Simulation summary

tungsten oxytribromide in P42/mnm, #136; r²SCAN (remark: without LO-TO splitting); highest optical phonon frequency at Γ: 447 cm-1
Na4LiMg2AlF12 in P21, #4; r²SCAN (remark: without LO-TO splitting); highest optical phonon frequency at Γ: 643 cm-1
α-lead fluoride in Pnma, #62; HSE06 (remark: without LO-TO splitting); highest optical phonon frequency at Γ: 358 cm-1 [experimental value: PbF2 (Fm-3m): highest zone-centre phonon = 257 cm⁻¹ (300 K, Raman scattering)]
SrBrO2(ClO2) in Cm, #8; r²SCAN (remark: without LO-TO splitting); highest optical phonon frequency at Γ: 814 cm-1
Li2SeO4·H2O in P21, #4; r²SCAN (remark: without LO-TO splitting); highest optical phonon frequency at Γ: 3670 cm-1
strontium perrhenate in P-3, #147; r²SCAN (remark: without LO-TO splitting); highest optical phonon frequency at Γ: 1035 cm-1
UB2O6 in C2/c; r2SCAN+rVV10 (remark: without LO-TO splitting); highest optical phonon frequency at Γ: 1480 cm-1
GdFeO3-type NaPaO3; r²SCAN (remark: without LO-TO splitting); highest optical phonon frequency at Γ: 785 cm-1
monoclinic aluminum niobate; GGA-PBEsol (remark: without LO-TO splitting); highest optical phonon frequency at Γ: 920 cm-1
vanadium pentoxide in P1, #1; r²SCAN (remark: without LO-TO splitting); highest optical phonon frequency at Γ: 1081 cm-1 [experimental value: V2O5 (Pmmn): highest zone-centre phonon = 992 cm⁻¹ (Raman spectroscopy)]
TlBaSe2 in I-42m, #121; r2SCAN+rVV10 (remark: without LO-TO splitting); highest optical phonon frequency at Γ: 160 cm-1
Na2MgGeS4 in Pc; r2SCAN+rVV10 (remark: without LO-TO splitting); highest optical phonon frequency at Γ: 429 cm-1
CaMgZr2N4 in P2/m, #10; r²SCAN (remark: without LO-TO splitting); highest optical phonon frequency at Γ: 664 cm-1
LiAuSe in Cmme, #67; r2SCAN+rVV10 (remark: without LO-TO splitting); highest optical phonon frequency at Γ: 348 cm-1
RaZrS3 in Pm-3m, #221; r2SCAN+rVV10 (remark: without LO-TO splitting); highest optical phonon frequency at Γ: 321 cm-1
sodium peroxide in Cmce, #64; r2SCAN+rVV10 (remark: without LO-TO splitting); highest optical phonon frequency at Γ: 863 cm-1 [experimental value: Na2O2 (P-62m): highest zone-centre phonon = 794 cm⁻¹ (powder, Raman)]
anti-K2NiF4-type Sr4P2O; r2SCAN+rVV10 (remark: without LO-TO splitting); highest optical phonon frequency at Γ: 388 cm-1
K2NaBF6 in Fm-3m; HSE06 (remark: without LO-TO splitting); highest optical phonon frequency at Γ: 608 cm-1
Sr2AuTaO6 in I4/m, #87; r²SCAN (remark: without LO-TO splitting); highest optical phonon frequency at Γ: 843 cm-1
Ba3CaOCl6 in P63mc; r2SCAN+rVV10 (remark: without LO-TO splitting); highest optical phonon frequency at Γ: 409 cm-1
Sc2ZrO5 in Cmcm, #63; r²SCAN (remark: without LO-TO splitting); highest optical phonon frequency at Γ: 736 cm-1
ordered Rb0.8K1.2TlCl3 in Immm, #71; r2SCAN+rVV10 (remark: without LO-TO splitting); highest optical phonon frequency at Γ: 182 cm-1
K3AgSe2 in R-3c, #167; r2SCAN+rVV10 (remark: without LO-TO splitting); highest optical phonon frequency at Γ: 255 cm-1
molybdenum trioxide in R3c, #161; r²SCAN (remark: without LO-TO splitting); highest optical phonon frequency at Γ: 1021 cm-1 [experimental value: MoO3 (α, orthorhombic, Pnma): highest zone-centre phonon = 995 cm⁻¹ (powder, Raman-active modes only, Raman scattering)]